Simulation summary

* Ca2LaInSeS3 (space group Pm, monoclinic): DFT-PBEsol V/N 25.2 Å³ per atom
* CuCdHgAlS4 (space group I-4, tetragonal): PET-MAD-S 1.6 (machine-learned potential) V/N 21.7 Å³ per atom
* Al3Ga2NP4 (space group P1, triclinic): GFN1-xTB (tight binding) V/N 19.6 Å³ per atom
* CsRbF4 (space group Cmmm): HISS+SOC V/N 20.1 Å³ per atom
* KNa3Cu4S4 (space group C2/m): DFT-PBEsol V/N 18.5 Å³ per atom
* GdAu2Si2 (space group I4/mmm, tetragonal): DFT-r2SCAN V/N 18.6 Å³ per atom; vs measured: volume 18.30 Å³/atom (diffraction)
* In3CuAl3Ge2 (space group P-62m, hexagonal): DFT-r2SCAN V/N 19.3 Å³ per atom
* Ti2Ni3PdSi2Ge2 (space group C2): PET-OMat-S (machine-learned potential) V/N 14.1 Å³ per atom
* AgCdInSe3 (space group Cm): DFT-r2SCAN V/N 28.4 Å³ per atom
* Nb3Mo13 (space group Pm-3m): DFT-PBEsol V/N 15.7 Å³ per atom
* Y4ScAlO9 (space group P21/c, monoclinic): MACE-MPA-0+D3(BJ) (machine-learned potential) V/N 14.3 Å³ per atom
* Sr2Ag4TeS3 (space group Amm2, orthorhombic): PET-MAD-S 1.6+D3(BJ) (machine-learned potential) V/N 22.7 Å³ per atom
* OsTlO3 (space group R-3, rhombohedral): DFT-r2SCAN V/N 16.9 Å³ per atom
* Au3Cu3Ga (space group P63/m, hexagonal): DFT-r2SCAN V/N 14.7 Å³ per atom
* Ni5Pd3B4 (space group Cm, monoclinic): BEEF-vdW V/N 10.9 Å³ per atom
* Mg2La3In (space group P4/mmm, tetragonal): r2SCAN+SOC V/N 31.4 Å³ per atom
* TiMoSeTe3 (space group C2/m, monoclinic): rVV10 V/N 25.7 Å³ per atom
* Ag5Cu (space group Amm2, orthorhombic): DFT-r2SCAN V/N 16.4 Å³ per atom
* TiMoCo3Pt3 (space group P-4m2, tetragonal): MACE-MPA-0 (machine-learned potential) V/N 13.8 Å³ per atom
* Sn4S7O (space group R3m, rhombohedral): MACE-MPA-0 (machine-learned potential) V/N 23.0 Å³ per atom
* Zr3N (space group R-3c, rhombohedral): DFT-r2SCAN V/N 18.3 Å³ per atom
* HfPtSe3Te (space group Pm): r2SCAN+D3(BJ) V/N 24.7 Å³ per atom
* InGaAl2BSb5 (space group Cm, monoclinic): DFT-PBEsol V/N 27.5 Å³ per atom
* Lu2C3N6 (space group R32, rhombohedral): DFT-r2SCAN V/N 15.2 Å³ per atom; vs measured: volume 15.16 Å³/atom (293 K, diffraction)